ordered CuInSe0.5S0.5Te (C2); mTASK; average electron effective mass: 0.09 m_e
Ti6ZrMoC4 (R3m); DFT-PBEsol; room-temperature resistivity: 93.6 uOhm cm
AuSiAs (R3m); TASK; average electron effective mass: 0.20 m_e
ZnInAlSe3Te (P1); DFT (r2SCAN); hole effective mass mh* harmonically averaged over directions: 0.333 m_e
zinc indium selenide (ZnIn2Se4) (Fd-3m); hybrid DFT (HSE06); calculated energy gap: 1.17 eV; vs experiment: ZnIn2Se4 (I-4): band gap 1.82 eV
ordered Al0.75In0.25P0.5Sb0.5 (Cm); DFT (r2SCAN) (remark: doubtful); hole effective mass mh* harmonically averaged over directions: 0.365 m_e
Cd5HgSe3Te3 (P3m1); DFT-PBEsol; E_f: -0.41 eV atom⁻¹
RhAsO4 (Cmmm); DFT (r2SCAN); mean atomic volume: 9.9 Å³/atom
InB3As2Sb2 (P-4m2), on the lattice of InB3P2Sb2; hybrid DFT (HSE06) (remark: without LO-TO splitting); highest-frequency Γ mode without LO–TO splitting: 675 1/cm
NiZnSi (P4_2/mmc); hybrid DFT (HSE06); calculated energy gap: 0.00 eV
TaTiWMo (F-43m); MS2; E_f: -0.05 eV atom⁻¹
Y2ScNiCu2Al3 (Amm2); SevenNet-l3i5 (machine-learned potential); lowest zone-centre optic mode frequency (negative when imaginary): 102.0 1/cm
KAuSe (Cmcm); DFT-PBEsol; lowest zone-centre optic mode frequency (negative when imaginary): 10.86 1/cm
C11b Ti2Pd, -1.5% uniaxial strain along [100]; hybrid DFT (HSE06); electronic DOS in a window of about ±0.2 eV centered on the Fermi energy: 0.482 states/eV per atom; avg. Fermi velocity vF: 5.562 10⁵ m/s; ΔE vs. the undeformed cell: 2.267 meV/atom; σ (uniaxial, tension positive): -2.736 GPa
CrCoNi2 (P4/mmm); MACE-MPA-0 (machine-learned potential); Hill-averaged shear modulus GH: 131.2 GPa; Hill Young's modulus EH: 326.4 GPa; C11: 327.4 GPa; C12: 145.2 GPa; C13: 145.3 GPa; C33: 388.8 GPa
Ba2NaIn (Immm); BEEF-vdW; electronic DOS in a window of about ±0.4 eV centered on the Fermi energy: 1.003 states/eV per atom
Ba2O5I (C2); r²SCAN+D3(BJ)-ATM; electronic DOS in a window of about ±0.2 eV centered on the Fermi energy: 0.514 states/eV per atom
ordered InSbS1.5Se1.5 (R3m), on the lattice of Bi2Sb2S3Se3; DD-RSH-CAM; calculated smallest direct gap: 1.562 eV
VWTaRu (F-43m); DFT (r2SCAN) (remark: doubtful); avg. Fermi velocity vF: 3.036 10⁵ m/s
ordered Zn0.5Hg0.5Te (P3m1), +3% biaxial strain in the (11-20) plane, other dimensions held; DFT-PBEsol; ΔE vs. the undeformed cell: 17.06 meV/atom; direction-averaged in-plane stress σip (positive for tension): 2.741 GPa
α-sodium aluminate; r²SCAN+D3(BJ); mean atomic volume: 9.2 Å³/atom
BaAu2Ga2 (I4/mmm); DFT (r2SCAN); mean atomic volume: 23.2 Å³/atom
MgPdAu6 (I4/mmm); WC (remark: doubtful: it includes the strain energy of another functional's geometry); E_f: -0.25 eV atom⁻¹
NbOsAs (F-43m); DFT-PBEsol (remark: without LO-TO splitting); highest-frequency Γ mode without LO–TO splitting: 216 1/cm
Pb2GeSSe2 (I4mm); hybrid DFT (HSE06); volumetric mass density: 6.809 g/cm3; mean distance to the closest neighbouring atom: 2.736 Å; unit cell dimension a: 4.182 Å; lattice parameter c: 18.89 Å; mean Ge-site bond distance (CN = 6): 2.993 Å
lead telluride (PbTe) (P6_3/mmc); PET-OMat-S (machine-learned potential); mean atomic volume: 36.0 Å³/atom; vs experiment: PbTe (Fm-3m): volume 33.73 Å³/atom (diffraction)
ordered Sc0.5Al0.25Ga0.25N (C2/m); DD-r²SCANH; calculated smallest direct gap: 2.999 eV
TiZn2Si (P4/mmm), +2% biaxial strain in the (001) plane; MACE-MPA-0 (machine-learned potential); lowest zone-centre optic mode frequency (negative when imaginary): 133.0 1/cm
Ga2AlBN4 (P-42m), -0.75% biaxial strain in the (001) plane; DFT (r2SCAN) (remark: without LO-TO splitting); highest-frequency Γ mode without LO–TO splitting: 776 1/cm
LaZn2P2 (I4/mmm); PET-OMat-S (machine-learned potential); incompressibility: 79 GPa
scheelite-type strontium molybdate (I4_1/a); DFT-PBEsol; lowest zone-centre optic mode frequency (negative when imaginary): 90.44 1/cm; average high-frequency dielectric constant: 3.747; mean long-wavelength refractive index: 1.936; birefringence (ne − no): 0.008; vs experiment: refractive index 1.91 (at 589 nm)
Cu4TiTe2S2 (Fmm2); DFT (r2SCAN); highest phonon frequency at q = 0 for the cell used in the calculation: 379.9 1/cm; ΔE_mix vs. I-42m Cu4TiS4 and I-42m Cu4TiTe4: 40.72 meV/atom